{"compound": "(SBr3)(SO3Cl)", "space_group": "P-1", "method": "PBE+D3", "V/N [Å^3/atom]": 25.3}
{"compound": "CuHgSBr", "space_group": "Pmma", "method": "r²SCAN+D4", "V/N [Å^3/atom]": 23.6, "measured": "volume 23.77 Å³/atom (diffraction)"}
{"compound": "lithium manganese nickel germanide LiMnNiGe", "space_group": "No. 216", "method": "PBE", "V/N [Å^3/atom]": 12.5}
{"compound": "Heusler Ni2ZrGa", "space_group": "No. 225", "method": "r2SCAN", "V/N [Å^3/atom]": 13.9, "measured": "volume 14.21 Å³/atom (diffraction)"}
{"compound": "beryllium platinum telluride BePtTe3", "space_group": "No. 148", "method": "r²SCAN+rVV10", "V/N [Å^3/atom]": 25.6}
{"compound": "CsSr2Br5", "space_group": "I4/mcm", "method": "HSEsol", "V/N [Å^3/atom]": 34.1}
{"compound": "potassium lithium copper sulfide K2Li3CuS3", "space_group": "No. 44", "method": "r2SCAN", "V/N [Å^3/atom]": 18.9}
{"compound": "cesium lead palladium bromide Cs2PbPdBr6", "space_group": "No. 225", "method": "r²SCAN+rVV10", "V/N [Å^3/atom]": 34.1}
{"compound": "LiBa2AlSi2", "space_group": "P-4m2", "method": "PBE", "V/N [Å^3/atom]": 26.1}
{"compound": "La3Pt2", "space_group": "P4/mbm", "method": "PBE", "V/N [Å^3/atom]": 27.3}
{"compound": "thallium nickel chloride TlNiCl3", "space_group": "No. 194", "method": "r²SCAN+rVV10", "V/N [Å^3/atom]": 22.5}
{"compound": "Sr2AsCl", "space_group": "No. 14", "method": "r2SCAN", "V/N [Å^3/atom]": 30.5}
{"compound": "barium strontium iron oxide BaSrFe2O5", "space_group": "No. 23", "method": "r²SCAN+rVV10", "V/N [Å^3/atom]": 14.1}
{"compound": "titanium tin sulfide Ti2SnS5", "space_group": "No. 12", "method": "r²SCAN+rVV10", "V/N [Å^3/atom]": 21.8}
{"compound": "ThGeS", "space_group": "No. 139", "method": "r2SCAN", "V/N [Å^3/atom]": 22.5, "measured": "volume 22.18 Å³/atom (diffraction)"}
{"compound": "BaMgPt intermetallic", "space_group": "No. 129", "method": "PBE", "V/N [Å^3/atom]": 27.6}